| formula | symmetry | system | method | result | experiment |
|---|---|---|---|---|---|
| Cu2CdSiS4 | Pmn21 | - | vdW-DF-cx | calculated minimum vertical gap between the valence and conduction bands 1.08 eV | band gap = 2.52 eV (powder, UV/Vis/NIR diffuse reflectance) |
| CuN3 | I41/a | - | r2SCAN0 | clamped-ion dielectric permittivity ε(∞) 3.80 | - |
| baddeleyite-type HfO2 | - | at the r²SCAN equilibrium geometry | G0W0 from r2SCAN | calculated minimum vertical gap between the valence and conduction bands 6.27 eV | smallest direct gap = 5.61 eV (monoclinic, powder, 300 K, diffuse reflectance) |
| LaIr3 | R-3m | - | RPBE | net spin moment 0.00 μB per atom | - |
| ZnO | - | - | r2SCANh | calculated band-gap energy 2.15 eV | band gap = 3.2 eV (bulk) |
| Mn3Ta2O8 | I41/a | - | r2SCAN+U | μ_spin(Mn) 4.30 μB | - |
| B11 ZrAg | P4/nmm | - | SCAN | formation energy per atom -0.17 eV/atom | - |
| delafossite AgInO2 | - | - | revTPSS | average volume per atom 14.8 Å3/atom | volume = 14.63 Å³/atom (diffraction) |